Na2BeF4 (P21/c): calculated and measured properties

Volume
- measured: 12.51 Å³/atom (diffraction)
- calculated, DFT-r2SCAN: 12.08 Å³/atom

Density
- measured: 2.477 g/cm³ (γ', monoclinic, 293 K, pycnometry)
- calculated, DFT-r2SCAN: 2.57 g/cm³